With DFT-PBEsol, we obtain for the (010) surface of AgInSeTe [Cc] (13.3 Å film) a theoretical VBM–CBM gap of 0.80 eV.
Calculations on the (1 1 0) surface plane of Zr₃ZnIn₂ [No. 123] (6.5 Å thick) with HISS yield a theoretical VBM–CBM gap of 0.00 eV.
With AM05, we obtain for Na₂Li₂ZrSO₃ [No. 8] a theoretical VBM–CBM gap of 1.79 eV.
Calculations on a (010) film of Ag3MnF7 (about 11 Å thick (on the ordered crystal's own axes)) with DFT-PBEsol yield a theoretical VBM–CBM gap of 0.85 eV.
With DFT-HSE06, we obtain for the (1 1 0) surface plane of Ca₂V₂O₇ [No. 12] (11.2 Å thick) a theoretical VBM–CBM gap of 5.00 eV. Experimentally, bulk Ca2V2O7 (P-1) has a band gap of 2.67 eV (powder, UV-visible absorption edge).
Calculations on the (1 1 0) surface plane of Cd₃HgSe₄ [No. 26] (11.3 Å thick) with DFT-PBEsol yield a theoretical VBM–CBM gap of 1.08 eV.
Calculations on SrPb2O2Cl2 [C2/m] with B1WC yield a theoretical VBM–CBM gap of 3.39 eV.
With DFT-HSE06, we obtain for ZrSnO₄ [No. 15] a theoretical VBM–CBM gap of 5.18 eV.